DFT results

MgZrSn [P4/nmm] by MACE-MPA-0 (machine-learned potential) (remark: without LO-TO splitting) => top optical phonon 292 cm-1
LaAl [Cmcm] by r2SCAN+SOC => volume 26.6 Å³/atom
Pb$_2$ZrTiO$_6$ [Cm], H$_{\mathrm{O}}$ center (next to 2 Zr), 1 in 18 by HSE06 (remark: doubtful: the cell isn't fully relaxed) => calculated widest gap near the Fermi level 2.294 eV, calculated gap between filled and empty levels 1.219 eV, net spin moment of the cell 1 μB, largest spin moment on one atom 0.679 μB
TaAg$_3$ [P4/mmm] by PBEsol => density of states within about 0.4 eV of the Fermi level 0.570 states/eV per atom
VTaO$_4$ [P2$_1$/c], (001) face, 5.0 Å film by r2SCAN+D3(BJ) => electron affinity 4.39 eV
LaCd3 [P63/mmc] by PBEsol => volume 24.9 Å³/atom
ZrS2 [Fd-3m], (001) surface, 5.1 Å film by MS-B86bl => ionization energy 6.02 eV; vs observed: ZrS2 (P-3m1): ionisation energy = 6.9 eV (single crystal, (001) face, photoemission threshold)
Y$_4$N$_2$Br$_3$Cl$_3$ [Cm] by r2SCAN => energy of formation -2.35 eV/atom